Computed values

According to r2SCAN, the (001) surface of Fe4B3 in C2/c (7.5 Å film) has a net magnetic moment of 1.24 μB/atom.

According to PBEsol, a (010) slab of NbMn (thickness ≈ 11 Å, indexed as {110} in the underlying cubic cell) has a net magnetic moment of 0.36 μB/atom.

As measured, Mn2Sb (P4/nmm) has a saturation moment per atom of 0.633 μB. At the LDA level, Mn2Sb in P4/nmm, no. 129 (remark: not the ground state) shows a net magnetic moment of 1.64 μB/atom.

At the PBEsol level, CrFeAs2 in Pmc21, no. 26 shows a net magnetic moment of 0.53 μB/atom.

Measurements on CrSBr (Pmmn) find a saturation moment per atom of 0.9167 μB (orthorhombic layered van der Waals, single crystal, in a saturating field, magnetization). According to LDA+U, CrSBr in Pmmn, no. 59 has a net magnetic moment of 1.00 μB/atom.

Experiment gives Ni (Fm-3m) a saturation moment per atom of 0.62 μB (experimental value quoted from the CRC Handbook). At the PW91 level, fcc Ni shows a net magnetic moment of 0.65 μB/atom.

According to PBEsol, a CoNiCu(11-20) slab in P3m1, no. 156 (film 6.2 angstroms in thickness) has a net magnetic moment of 0.78 μB/atom.

At the PBEsol level, a Mn2CoNiP2(010) slab in P21/m, no. 11 (film 3.4 angstroms in thickness) shows a net magnetic moment of 1.19 μB/atom.